DFT results

Within r²SCAN, NbPd6Au5 in Cmmm is found to have a volume of 16.1 Å³ per atom.
Within r²SCAN, Ruddlesden–Popper Sr4V3O10 is found to have a volume of 12.1 Å³ per atom.
Within HSE06, Ba4Mo3O10 in P21 is found to have a volume of 15.3 Å³ per atom.
Within r²SCAN, α-LaB3O6 is found to have a volume of 10.6 Å³ per atom. When LaB3O6 (C2/c) is measured, the volume is 10.60 Å³/atom (diffraction).
Within HSE06, Ba7BiNb4V4O24 in P1 is found to have a volume of 13.2 Å³ per atom.
Ti3Si in P42/n was studied in r²SCAN, where its volume equals 16.4 Å³ per atom.
Within r²SCAN, La6MgCo2 in Immm is found to have a volume of 29.4 Å³ per atom.
Within r²SCAN+rVV10, ordered Hf0.5Ti0.5Se2 in P2/m is found to have a volume of 23.7 Å³ per atom.
Within r²SCAN, Mo3Zn2C in P4132 is found to have a volume of 13.2 Å³ per atom.
Within r²SCANh, Zn8Si8BiSb3As12 in C2 is found to have a volume of 22.9 Å³ per atom.
Within r²SCAN, MnAl3 in I4/mmm is found to have a volume of 14.3 Å³ per atom.
Within r²SCAN, Ti7W6O30 in P3 is found to have a volume of 12.3 Å³ per atom.
Within r²SCAN+rVV10, Pb9TiO11 in P4 (no spin) is found to have a volume of 18.1 Å³ per atom.
Within r²SCANh, Y2FeCrO6 in P21/c is found to have a volume of 11.0 Å³ per atom.
Within optB86b-vdW, TeS2 in R-3m is found to have a volume of 24.9 Å³ per atom.
Nb2P4O15 in P21 was studied in r²SCAN, where its volume equals 14.1 Å³ per atom. Measurements on Nb2P4O15 (P-1) find a volume of 13.70 Å³/atom (diffraction).